When unstrained ScS (rocksalt, Fm-3m) is measured, the electron–phonon coupling constant is 0.61 (ceramic, by McMillan's formula, specific heat with McMillan formula). When rock-salt ScS (space group Fm-3m) (+1.5% uniaxial strain along [110]) is calculated with PBEsol, the λ is 0.800 and the electronic mean free path ℓ at 300 K is 3.025 nm.